DFT results

Ga2SnGeO7 in Cm, #8 / r²SCANh / computed smallest direct gap: 3.622 eV
Se2S in P2_1, #4 / HSE06+D3 / computed smallest direct gap: 2.630 eV / hole mass (harmonic mean over directions): 1.172 m_e
CuAlTe2 in I-42d / B3LYP / computed smallest direct gap: 2.518 eV; vs experimental value: band gap 2.06 eV (approximate)
2H-WSe2, +2.25% shear strain between [11-20] and [1-100] / DFT (LDA) / computed smallest direct gap: 1.468 eV; vs experimental value: unstrained WSe2 (P63/mmc): smallest direct gap 1.69 eV (0 K, reflectance of the A exciton)
HgMgSeTe in R3m, #160 / HSEsol / computed smallest direct gap: 0.633 eV
PtHgF6 in R-3, #148, -0.8% uniaxial strain along [0001] / DD-RSH-CAM / computed smallest direct gap: 6.124 eV
anticotunnite Li2O, +1.5% uniaxial strain along [001] / r²SCAN0 / computed smallest direct gap: 8.772 eV
AsSI in P-1, #2 / HSE06+D3(BJ) / computed smallest direct gap: 2.132 eV
C18H16N2S4 in P-1 / r²SCAN+D3(BJ) / computed smallest direct gap: 0.895 eV
RbBr in R3m, #160, on the lattice of RbCl / DFT-PBEsol / computed smallest direct gap: 4.397 eV; vs experimental value: unstrained RbBr (rocksalt, Fm-3m): band gap 7.4 eV
HgZn6Se7 in R3m, #160 / DFT-HSE06 / computed smallest direct gap: 1.292 eV / hole mass (harmonic mean over directions): 0.391 m_e / shear modulus (Hill average): 26.46 GPa / Young's modulus (Hill average): 69.18 GPa / elastic constant C11: 99.69 GPa / elastic constant C12: 40.93 GPa
S in P2_1/c, #14, at 4 GPa / DFT (LDA) / computed smallest direct gap: 1.922 eV
Na3TaF8 in C2/c, #15, +2% biaxial strain in the (100) plane / DFT-HSE06 / computed smallest direct gap: 7.139 eV
alpha-AgGaO2 in R-3m, +1.6% uniaxial strain along [0001] / DFT-HSE06 / computed smallest direct gap: 3.216 eV / energy relative to the unstrained cell: 3.716 meV/atom / uniaxial stress, positive in tension: 6.264 GPa; vs experimental value: unstrained AgGaO2 (β, cristobalite structure, Pna21): band gap 2.18 eV
NaLaTi2O6 in P4/mmm, #123, on the lattice of NaLaSn2O6 / SCAN / computed smallest direct gap: 2.319 eV
C10H14O4Pt in P-1, #2 / r²SCAN0 / computed smallest direct gap: 4.589 eV